Gd<sub>2</sub>InSbO<sub>7</sub> [Imma] / DFT (r2SCAN) / bulk modulus: 176 GPa
Zn2GeS4 [I-42m] / r2SCAN+rVV10 / bulk modulus: 50 GPa
Ti3Sb [Pm-3n] / DFT (r2SCAN) / bulk modulus: 120 GPa
Y2HfS5 [Pnma] / r2SCAN+rVV10 / bulk modulus: 95 GPa
W<sub>3</sub>Al [Pm-3n] / DFT (r2SCAN) / bulk modulus: 268 GPa
Nb<sub>2</sub>N<sub>3</sub> [Pnma] / DFT (r2SCAN) / bulk modulus: 327 GPa [observed: bulk modulus 300 GPa (compression in a diamond anvil cell)]
NaZn<sub>4</sub>As<sub>3</sub> [R-3m] / r2SCAN+rVV10 / bulk modulus: 52 GPa
B8 MgTe / r2SCAN+rVV10 / bulk modulus: 52 GPa
Pd<sub>4</sub>AuBi [C2/m] / DFT (r2SCAN) / bulk modulus: 149 GPa
SrErCd4 [P6/mmm] / DFT (r2SCAN) / bulk modulus: 45 GPa
ordered CdTe<sub>0.25</sub>Se<sub>0.75</sub> [I-42m] / r2SCAN+rVV10 / bulk modulus: 51 GPa
LiBaBO3 [P21/c] / DFT (r2SCAN) / bulk modulus: 72 GPa
Ag<sub>25</sub>Bi<sub>3</sub>O<sub>18</sub> [P-3] / r2SCAN+rVV10 / bulk modulus: 91 GPa
Hf<sub>4</sub>InC<sub>2</sub> [Cmcm] / DFT (r2SCAN) / bulk modulus: 165 GPa
Zn2GaO2N [Cmc21] / DFT (r2SCAN) / bulk modulus: 160 GPa
PtTeO<sub>4</sub> [P4<sub>2</sub>/m] / DFT (r2SCAN) / bulk modulus: 27 GPa
Li<sub>2</sub>VF<sub>5</sub> [C2/c] / r2SCAN+U / bulk modulus: 60 GPa
Ba<sub>3</sub>Ca<sub>3</sub>Sb<sub>2</sub>N<sub>2</sub> [P6<sub>3</sub>/mmc] / r2SCAN+rVV10 / bulk modulus: 48 GPa
BiSb [R3m] / r2SCAN+rVV10 / bulk modulus: 38 GPa
Nb<sub>6</sub>Si<sub>5</sub> [Ibam] / DFT (r2SCAN) / bulk modulus: 197 GPa
Ti5Se4 [I4/m] / DFT (r2SCAN) / bulk modulus: 60 GPa
La<sub>2</sub>Ti<sub>2</sub>O<sub>7</sub> [Cmc2<sub>1</sub>] / r2SCAN+rVV10 / bulk modulus: 150 GPa
La<sub>3</sub>B<sub>2</sub>N<sub>4</sub> [Immm] / r2SCAN+rVV10 / bulk modulus: 148 GPa
YAuAl<sub>2</sub> [Cmcm] / DFT (r2SCAN) / bulk modulus: 104 GPa
P<sub>2</sub>Te<sub>2</sub>O<sub>9</sub> [Cc] / DFT (r2SCAN) / bulk modulus: 60 GPa
Li<sub>2</sub>MnSnSe<sub>4</sub> [I-4] / DFT (r2SCAN) / bulk modulus: 34 GPa
Fe2C [Pnnm] / DFT (r2SCAN) / bulk modulus: 236 GPa
Ca<sub>3</sub>YZn<sub>4</sub> [P4/mmm] / DFT (r2SCAN) / bulk modulus: 42 GPa
BiZnO<sub>2</sub>Cl [P2<sub>1</sub>/m] / r2SCAN+rVV10 / bulk modulus: 42 GPa
Ba<sub>4</sub>RhO<sub>6</sub> [I4/mmm] / DFT (r2SCAN) / bulk modulus: 99 GPa
Ba<sub>3</sub>Cd<sub>5</sub> [P6<sub>3</sub>/mmc] / DFT (r2SCAN) / bulk modulus: 28 GPa
SiTe [Cmc2<sub>1</sub>] / r2SCAN+D4 / bulk modulus: 26 GPa